Computed values

Compound, Space group, System, Functional, Computed band-gap energy [eV], lab value
wurtzite InAs, P63mc, "(10-10) surface, 11.2 Å film", PBE0+D3(BJ), 1.9, "InAs (wurtzite, P63mc): band gap 0.44 eV (nanostructure, 300 K, polarized photocurrent spectroscopy)"
B2K3NbO12Ta2, "Amm2, no. 38", -, r2SCAN meta-GGA, 2.9, -
chalcopyrite MgSiAs2, I-42d, "(110) surface, 6.3 Å film", HSE06@PBE, 0.9, bulk MgSiAs2 (I-42d): band gap 1.83 eV
Pb6S5Se, "C2/m, no. 12", "(0 1 0) surface, 18.9 Å film", r2SCAN meta-GGA, 0.3, -
AlGaH2Si2Sr2, "Pm, no. 6", -, HSE06@PBE, 0.9, -
TaAsP, C2/m, "(010) surface, 8.3 Å film", r2SCAN meta-GGA, 0.0, -
GeSe, -, sheet, optB86b-vdW, 0.9, -
Al2AsGa3P4, "R3m, no. 160", "(11-20) surface, 5.9 Å film", r2SCAN+D3(BJ)-ATM, 0.7, -
tetragonal silicon disulfide, "I-42d, no. 122", -, HSE06 hybrid DFT, 4.3, -
trigonal Te, P3121, "(0001) surface, 9.9 Å film", WC, 0.0, "bulk Te (hexagonal, P3121): band gap 0.33 eV"
alpha-molybdenum disilicide, -, "(1 1 0) surface, 13.5 Å film", GGA-PBE, 0.0, -
AlAs4Ga3In2Sb2, "Cm, no. 8", -, PBE+D3(BJ), 0.0, -